1. hexagonal tantalum diboride, [1-100], [0001] shear strain component = +1.8%: MACE-MPA-0 (machine-learned potential) (remark: without LO-TO splitting) maximum zone-center phonon frequency (no LO-TO splitting) 741 cm⁻¹
2. rocksalt potassium fluoride: optB88-vdW V/N 18.8 Å³ per atom [experiment: volume = 19.11 Å³/atom (diffraction)]
3. diamond (carbon), under 6 GPa: PBE V/N 5.6 Å³ per atom [experiment: C (Fd-3m) at ambient pressure: volume = 5.67 Å³/atom (diffraction)]
4. gallium monoarsenide: PBEsol V/N 22.7 Å³ per atom [experiment: volume = 22.59 Å³/atom (diffraction)]
5. aluminium nitride, (0001) plane strained biaxially by +1%: PBEsol on HSE06 bands+SOC 300 K electron mobility averaged over x, y and z 762.7 cm²/(V s), mean μe in the strained plane at 300 K 900.1 cm²/(V s), electron mobility perpendicular to the strained plane at 300 K 488.0 cm²/(V s), direction-averaged hole drift mobility at 300 K 77.83 cm²/(V s), in-plane averaged hole mobility μh (strained plane, T = 300 K) 33.43 cm²/(V s), μh (300 K, perpendicular to the strained plane) 166.7 cm²/(V s) [experiment: unstrained AlN (P63mc): electron mobility = 426 cm²/(V s), hole mobility = 14 cm²/(V s) (298 K)]
6. nickel monoaluminide (space group R-3m, No. 166): LDA near-Fermi-level density of states (DOS, window half-width ≈ 0.4 eV) 0.418 states/eV per atom
7. C54 titanium disilicide (space group Fddd, No. 70), under 6 GPa: MACE-MPA-0 (machine-learned potential) V/N 13.4 Å³ per atom [experiment: TiSi2 (Fddd) at ambient pressure: volume = 14.14 Å³/atom (diffraction)]
8. hcp Ru (space group P63/mmc), at 3 GPa: EAM (force field) frequency of the lowest Γ-point optical mode (negative values denote imaginary frequencies) 153.0 cm⁻¹
9. wurtzite boron monophosphide, +3% uniaxial deformation along [0001], cell otherwise fixed: GFN1-xTB (tight binding) ΔE vs. the undeformed cell 13.17 meV atom⁻¹, uniaxial stress σ (positive in tension) 11.34 GPa
10. PdCuSn₂ (space group P-3m1, No. 164): PBEsol density 8.906 g cm⁻³, mean NN distance 2.659 Å, cell parameter a 4.078 Å, length of lattice vector c 5.275 Å, ⟨dNN⟩ (Cu site, 8-fold coordination) 2.670 Å
11. HfBe (space group Cmmm, No. 65): PBEsol density 10.54 g cm⁻³, mean NN distance 2.677 Å, average nearest-neighbor distance around Be (CN = 12) 2.814 Å, average nearest-neighbor distance around Hf (CN = 12) 2.814 Å
12. kotulskite (PdTe) (space group P63/mmc): LDA near-Fermi-level density of states (DOS, window half-width ≈ 0.2 eV) 0.465 states/eV per atom, mean magnitude of the group velocity on the Fermi surface 6.069 10⁵ m/s